r²SCAN+D3(BJ) run on HfS3 (P21/m), -3% uniaxial strain along [100] finished: atomic volume = 19.8 A^3/atom
r²SCAN+D3(BJ)+SOC run on Ba2Nb5O9 (P4/mmm), +2.25% biaxial strain in the (100) plane finished: atomic volume = 13.7 A^3/atom; vs measured: unstrained Ba2Nb5O9 (P4/mmm): volume 13.29 Å³/atom (diffraction)
GGA-PBEsol run on Ti-Nb-Fe-Ru compound Ti6Nb3FeRu2 (Cmmm), -3% strain applied along the [100] axis finished: atomic volume = 15.2 A^3/atom
PET-MAD-S 1.6 (machine-learned potential) run on MgCdSeTe (R3m), -1% biaxial strain in the (10-10) plane finished: atomic volume = 30.5 A^3/atom
GGA-PBEsol run on Cs2Cu2ZrTe4 (P2), C222 order with 100% unlike pairs (remark: doubtful: it relaxed to a cell whose proportions differ from the given one's by over 8%) finished: atomic volume = 32.3 A^3/atom
HSE06 run on Ru6PtNi2 (P-3m1), at 1.5 GPa finished: atomic volume = 13.0 A^3/atom
r²SCAN run on potassium hexachlorocadmate (K4CdCl6) (R-3c), ε_biax = +1.5% in the (0001) plane finished: atomic volume = 29.3 A^3/atom; vs measured: unstrained K4CdCl6 (R-3c): volume 28.19 Å³/atom (diffraction)
PET-OMAD-S+D3(BJ) (machine-learned potential) run on ordered TiSnS3.5Se0.5 (P3m1) finished: atomic volume = 19.5 A^3/atom
GGA-PBEsol run on scandium sesquisulfide (Sc2S3) (Fddd), ε_biax = +2.4% in the (001) plane finished: atomic volume = 21.3 A^3/atom
GGA-PBEsol run on lead cadmium selenide Pb3CdSe4 (I4/mmm), at 2 GPa finished: atomic volume = 26.0 A^3/atom
r²SCAN run on AgCu2S2O10 (C2/m), at 2.5 GPa (remark: doubtful: a label or description may not fit the structure that was computed) finished: atomic volume = 11.4 A^3/atom
r²SCAN+D3(BJ) run on C3H7PO2 (P-1), at 1 GPa finished: atomic volume = 9.3 A^3/atom
optB86b-vdW run on YCo2Mg3 (P6/mmm) finished: atomic volume = 18.2 A^3/atom
GGA-PBEsol run on gallium(III) oxide (Ga2O3) (C2/m) finished: atomic volume = 11.0 A^3/atom
vdW-DF3-opt1 run on W2TiS2Se4 (P3m1) finished: atomic volume = 20.3 A^3/atom
HSE06 run on Rh2Pt7 (P-31m) finished: atomic volume = 14.8 A^3/atom